Computed values

Mg1 S1 Se1 Te2 Zn3 in Pm by WC => volume 25.2 Å³ per atom
Ba1 Li2 O4 Ti1 in I-42m by LDA+U => volume 12.7 Å³ per atom
Sc5Pd in C2/m by DFT (r2SCAN) => volume 22.5 Å³ per atom
Zn3SSe2 in Imm2 by r²SCAN+SOC => volume 21.6 Å³ per atom
Ba1 O3 Zr1 in R-3 by MACE-MPA-0 (machine-learned potential) => volume 17.0 Å³ per atom [measured: Ba1 O3 Zr1 (Pm-3m): volume 14.73 Å³/atom (diffraction)]
spinel CdIn$_{2}$O$_{4}$, -0.5% uniaxial deformation along [001] by DFT (r2SCAN) => volume 13.9 Å³ per atom [measured: unstrained CdIn2O4 (Fd-3m): volume 13.75 Å³/atom (diffraction)]
Ir1 Nb1 Ta2 in Fm-3m by r²SCAN+SOC => volume 16.7 Å³ per atom
Ge1 Mg2 O6 Si1 in C2/m by DFT (PBEsol) => volume 8.7 Å³ per atom
Al1 Au1 in P4/nmm by DFT (r2SCAN) => volume 16.8 Å³ per atom
Co1 Mn3 Sn8 in P422 by HSEsol => volume 20.8 Å³ per atom
BaLiBSe3 in C2/m, at 6 GPa by DFT (PBEsol) => volume 20.9 Å³ per atom
ordered Sn$_{0.5}$Ge$_{2.5}$C in Cmm2, at a pressure of 8 GPa by OFR2 => volume 16.6 Å³ per atom
In1 Te1 in Immm by DFT (PBEsol) => volume 29.0 Å³ per atom [measured: In1 Te1 (Fm-3m): volume 29.22 Å³/atom (diffraction)]
Co1 Ge1 Pt1 Si1 in Pmn2$_{1}$ by hybrid DFT (HSE06) => volume 13.8 Å³ per atom
C1 O1 in Pnma by PBEsol+D3(BJ) (remark: doubtful: it relaxed to a cell whose proportions differ from the given one's by over 8%) => volume 20.6 Å³ per atom
CaAu2Ge2 in I4/mmm by hybrid DFT (HSE06) => volume 20.5 Å³ per atom [measured: volume 20.08 Å³/atom (diffraction)]
As3 Ga5 In2 P4 in Cm by HSEsol => volume 22.3 Å³ per atom
Hf3 O8 Sn1 in P2 by DFT (r2SCAN) => volume 12.2 Å³ per atom
Mo6As5P in P-62m by rev-vdW-DF2 => volume 15.9 Å³ per atom
Cd2 Ge1 P4 Sn1 in I-4 by DFT (PBEsol) => volume 23.6 Å³ per atom
Si6 Ti1 V2 in C222 by DFT (PBEsol) => volume 12.9 Å³ per atom
C1 Ge5 Si2 in P3m1 by GFN1-xTB (tight binding) => volume 20.9 Å³ per atom
Sc2SbSe in P4/mmm by MACE-MPA-0 (machine-learned potential) => volume 23.2 Å³ per atom
ordered Hf$_{0.5}$Ti$_{0.5}$Ge$_{2}$ in Amm2 by hybrid DFT (HSE06) => volume 16.9 Å³ per atom